First-principles data

Formula  Space group  Case  Method  Result  measured
triclinic SrAsP<sub>2</sub>  P-1  -  GLLB-SC  hole eff. mass (directional harmonic avg.) 0.550 m_0  -
orthorhombic In<sub>5</sub>N<sub>2</sub>Sb<sub>3</sub>  Imm2  -  PET-OMAD-S (machine-learned potential)  volume per atom 25.2 Å³/atom  -
rhombohedral LiN<sub>3</sub>  R-3m  +1.12% [0001]/[1-100] shear strain  GGA-PBEsol  lowest optical-branch frequency at the BZ center (negative for an imaginary mode) 110.6 cm-1; mean clamped-ion dielectric constant 2.831; mean long-wavelength refractive index 1.683  -
ScTe2  Immm  -  SevenNet-l3i5 (machine-learned potential)  enthalpy of formation -1.01 eV/atom  -
tetragonal BiIn  P4/nmm  (110)-plane biaxial strain: +0.8%  r²SCAN  volume per atom 31.8 Å³/atom  unstrained BiIn (P4/nmm): volume 29.88 Å³/atom (diffraction)
rhombohedral AlBAs<sub>2</sub>  R3m  -  r²SCAN  enthalpy of formation -0.14 eV/atom  -
monoclinic Zn<sub>2</sub>MgCa<sub>3</sub>N<sub>2</sub>Sb<sub>2</sub>  Pm  -  r²SCAN  average nearest-neighbor distance at the 2-coordinate Sb site 2.560 angstrom  -
rhombohedral SnSi<sub>7</sub>C<sub>2</sub>Ge<sub>6</sub>  R3m  (0001)-plane biaxial strain: -0.8%  BEEF-vdW  volume per atom 19.6 Å³/atom  -
CdSnAsSb  Cc  +2% uniaxial strain along [001]  r²SCAN  volume per atom 31.8 Å³/atom  -
tetragonal Ru<sub>2</sub>Co<sub>3</sub>  P4/mmm  -  r2SCAN+rVV10  enthalpy of formation 0.21 eV/atom  -
trigonal Cu<sub>2</sub>SrGeSb<sub>2</sub>  P-3m1  -  TM  calculated bandgap energy 0.00 eV  -
MgCaSTe  Amm2  -  vdW-DF-cx  hole eff. mass (directional harmonic avg.) 0.336 m_0  -